1. rhombohedral cadmium zinc aluminum oxide (CdZnAl4O8) (R3m): PBEsol elastic stiffness c44 55.60 GPa, highest phonon frequency at q = 0 for the cell used in the calculation 817.9 cm⁻¹, Hill-averaged Poisson ratio 0.331, aggregate compressional wave velocity VP 7.649 km s⁻¹, speed of sound (shear waves, polycrystal) 3.841 km s⁻¹, Debye temperature from elastic constants 593.5 K
2. orthorhombic calcium lanthanum nickel silicide (CaLaNi2Si4) (Amm2), +2% biaxial strain parallel to (100): PBEsol (remark: without LO-TO splitting) highest-frequency Γ mode without LO–TO splitting 387 cm⁻¹
3. tetragonal MgSeO4 (I-4): PBEsol atomic volume 19 A^3/atom
4. monoclinic barium lanthanum gold telluride (BaLaAuTe3) (P2_1/m): PBEsol electron effective mass m* 0.41 m₀
5. orthorhombic niobium carbide (NbC) (Amm2): PBEsol+DMFT max. long-lived d moment (PM state) 0.128 Bohr magnetons, maximum instantaneous local moment of a d shell 1.658 Bohr magnetons, quasiparticle mass enhancement 1.081
6. tetragonal zinc tin phosphide (ZnSnP2) (P-4m2), +0.8% biaxial strain parallel to (001): SCAN atomic volume 23 A^3/atom
7. InGaPSb (P3m1), +4.5% shear strain between [0001] and [1-100]: MACE-MPA-0 (machine-learned potential) lowest optical phonon frequency at Γ (imaginary shown as negative) 50.40 cm⁻¹
8. monoclinic CuCN2 (P2_1/c): r²SCAN+rVV10 bulk modulus K 105 GPa
9. tetragonal intermetallic WPd3 (I4/mmm), under 2.5 GPa pressure: PBEsol density of electronic states g(E) within roughly 0.2 eV on either side of the Fermi level 0.646 states/eV per atom, Fermi velocity averaged over the Fermi surface 3.972 10⁵ m/s
10. B19 PtTi, [100], [010] shear strain component = +1.12%: r²SCAN+rVV10 density of electronic states g(E) within roughly 0.2 eV on either side of the Fermi level 0.853 states/eV per atom, Fermi velocity averaged over the Fermi surface 3.737 10⁵ m/s, strain energy 0.443 meV/atom, τ_shear 0.824 GPa
11. NbCrN (P4/nmm), +1% uniaxial strain along [001]: LDA atomic volume 11 A^3/atom [experimental value: unstrained NbCrN (P4/nmm): volume 11.36 Å³/atom (diffraction)]
12. Ag3NbSeTe3 (R3m): PET-OMAD-S (machine-learned potential) (remark: without LO-TO splitting) highest-frequency Γ mode without LO–TO splitting 278 cm⁻¹
13. triclinic Zn4Si3GeN8 (P1): PBEsol (remark: doubtful) directionally averaged hole effective mass (harmonic mean) 1.622 m₀
14. orthorhombic intermetallic Au3Al (Immm): LDA atomic volume 16 A^3/atom
15. monoclinic SrSi4O9 (C2): mTASK electron effective mass m* 0.52 m₀
16. rhombohedral Sn3S3Se2Te (R3): HSE06+D3(BJ) formation enthalpy -0.4 eV per atom
17. cubic intermetallic Rh2CuAl (Fm-3m): revTPSS density of electronic states g(E) within roughly 0.2 eV on either side of the Fermi level 0.956 states/eV per atom, Fermi velocity averaged over the Fermi surface 3.590 10⁵ m/s
18. Fe3PtMn2 (Cmmm), on the lattice of Fe3PtPd2: PBEsol (remark: without LO-TO splitting) highest-frequency Γ mode without LO–TO splitting 269 cm⁻¹
19. trigonal SnZr2S2Se4 (P3m1), +2.4% axial strain in the [11-20] direction: HSE06+D3(BJ) calculated energy band gap 0.8 eV
20. rhombohedral GeVTe3 (R-3): rVV10 formation enthalpy -0.1 eV per atom
21. rhombohedral Ga3B2NP4 (R3m): HSE06 electron effective mass m* 0.23 m₀
22. orthorhombic rubidium scandium chloride (RbSc2Cl7) (Cmmm), -3% biaxial strain parallel to (001): r2SCAN strain energy 16.57 meV/atom, average in-plane normal stress (+ tensile, − compressive) -3.585 GPa
23. rhombohedral hafnium aluminum boride (Hf3Al5B) (R32): PET-OMat-S (machine-learned potential) atomic volume 17 A^3/atom
24. hexagonal potassium hafnium hydride (K2HfH6) (P-62m): BLYP lowest optical phonon frequency at Γ (imaginary shown as negative) 71.22 cm⁻¹, one-third of the trace of the high-frequency dielectric tensor 3.513, mean long-wavelength refractive index 1.874, optical anisotropy Δn (ne − no) 0.183